Computed values

## cinnabar-type HgSe in P3221
PBE0@PBE results
theoretical minimum vertical band gap: 2.298 eV
measured: HgSe (F-43m): band gap = 0.0 eV (zero-gap material)

## Cs2RbBr3 in I4/mmm
PBE+D3(BJ) results
theoretical minimum vertical band gap: 4.209 eV

## hexagonal HCdOCl in P63mc, No. 186, +2.4% uniaxial strain along [11-20]
PBE results
theoretical minimum vertical band gap: 2.422 eV

## Bi2Se3, 2D sheet
PBEsol+D3(BJ) results
theoretical minimum vertical band gap: 1.260 eV

## tetragonal AlBP2 in P-4m2, No. 115
HSE06+D3(BJ) results
theoretical minimum vertical band gap: 1.517 eV

## PbSiC2 in P3m1
PBE results
theoretical minimum vertical band gap: 0.616 eV

## In2O3 in C2/m
GLLB-SC results
theoretical minimum vertical band gap: 2.825 eV
measured: In2O3 (Ia-3): band gap = 2.7 eV

## tetragonal LiInO2, +2.4% biaxial strain in the (001) plane
HSE06@PBE results
theoretical minimum vertical band gap: 3.651 eV

## monoclinic ordered WS0.5SeTe0.5 in Cm, No. 8, +3.6% shear strain between [001] and [010]
optB88-vdW results
theoretical minimum vertical band gap: 1.235 eV

## beta-NaFeO2-type LiInSe2, -3% biaxial strain in the (010) plane
HSE06@PBE results
theoretical minimum vertical band gap: 2.549 eV
measured: unstrained LiInSe2 (Pna21): band gap = 2.83 eV (300 K, UV-vis-NIR transmission)

## zinc-blende ZnSe in F-43m
PBE+U results
theoretical minimum vertical band gap: 1.393 eV
measured: band gap = 2.7 eV (zincblende, 298 K)

## InGaP2 in R3m, on the lattice of InGaAs2
r2SCAN results
theoretical minimum vertical band gap: 0.506 eV
measured: unstrained Ga0.5In0.5P (CuPt-ordered, R3m): band gap = 1.85 eV (298 K, ordered alloy, smallest gap observed)

## trigonal ordered Cd0.5Zn0.5Se in P3m1, No. 156
PBEsol results
theoretical minimum vertical band gap: 0.634 eV
measured: Cd0.5Zn0.5Se (alloy, F-43m): band gap = 2.1 eV (experimental value quoted from Adachi's 2009 compilation)

## orthorhombic TiSi2O6 in C222, No. 21, +1.5% biaxial strain in the (001) plane
HSE06 results
theoretical minimum vertical band gap: 5.984 eV

## α-MoTe2, +1% uniaxial strain along [11-20]
vdW-DF-cx results
theoretical minimum vertical band gap: 0.966 eV
measured: unstrained MoTe2 (P63/mmc): smallest direct gap = 1.06 eV (spectroscopic ellipsometry)

## trigonal ordered Cd0.5Zn0.5Te in P3m1, No. 156, -0.5% biaxial strain in the (0001) plane
r2SCAN0 results
theoretical minimum vertical band gap: 2.494 eV

## monoclinic ordered GeS0.25Se0.75 in Pm, No. 6, +1% uniaxial strain along [010]
HSE06@PBE results
theoretical minimum vertical band gap: 1.499 eV

## trigonal ordered In0.5Ga0.5AlO3 in P-3m1, No. 164
LDA results
theoretical minimum vertical band gap: 2.935 eV

## AlBN2 in P3m1
r2SCAN+rVV10 results
theoretical minimum vertical band gap: 5.535 eV

## monoclinic InGaAlN3 in Cm, No. 8
HSE06@PBE results
theoretical minimum vertical band gap: 2.223 eV

## monoclinic Rb4Si2GeCS2 in Cm, No. 8, +2.4% uniaxial strain along [100], other dimensions held
HSE06@PBE results
theoretical minimum vertical band gap: 1.646 eV

## monoclinic ZnAl2SiN4 in Pm, No. 6
HSE06@PBE results
theoretical minimum vertical band gap: 3.961 eV

## tetragonal LiTaO3 in P4/mbm, No. 127
RPBE results
theoretical minimum vertical band gap: 2.796 eV
measured: LiTaO3 (R3c): smallest direct gap = 4.9 eV (298 K)

## orthorhombic ordered Ge1.5Si1.5N4 in Imm2, No. 44, +2% biaxial strain in the (001) plane
LDA results
theoretical minimum vertical band gap: 1.876 eV